DFT results

We ran PBEsol on rhombohedral Cs2FI (R-3m) and found that its V/N is 37.3 Å³ per atom.
When orthorhombic Cu2GeSe3 is calculated with PBE, the V/N is 22.4 Å³ per atom. Experiment gives Cu2GeSe3 (Cc) a volume of 21.48 Å³/atom (293 K, diffraction).
We ran AM05 on orthorhombic Ti2N2O (Cmc21) and found that its V/N is 16.3 Å³ per atom.
We ran PBEsol on α-PbF2 (Pnma) and found that its V/N is 15.7 Å³ per atom. Experiment gives it a volume of 16.01 Å³/atom (diffraction).
We ran PBEsol on monoclinic Ta6Mo (C2/m) and found that its V/N is 17.3 Å³ per atom.
We ran PET-OMAD-S (machine-learned potential) on rock-salt ZnO and found that its V/N is 9.7 Å³ per atom. Experimentally, ZnO (P63mc) has a volume of 11.90 Å³/atom (293 K, diffraction).
We ran MACE-MPA-0 (machine-learned potential) on monoclinic Ga4Al4N2As5P (Cm) and found that its V/N is 19.5 Å³ per atom.
When monoclinic GaAlAsSb (Cm) is calculated with r2SCAN, the V/N is 25.8 Å³ per atom.
When orthorhombic tridymite (SiO2) (C2221) is calculated with MACE-MPA-0 (machine-learned potential), the V/N is 15.8 Å³ per atom. Experimentally, SiO2 (C2221) has a volume of 15.08 Å³/atom (diffraction).
When tetragonal Y2Pt2SnGe (P-4m2) is calculated with PBEsol, the V/N is 22.6 Å³ per atom.
We ran LDA on monoclinic KTl2Bi3S6 (C2/m) and found that its V/N is 25.8 Å³ per atom.
When tetragonal Cd2Sn2Hg4Te7S (I4/mmm) is calculated with SevenNet-l3i5 (machine-learned potential), the V/N is 29.1 Å³ per atom.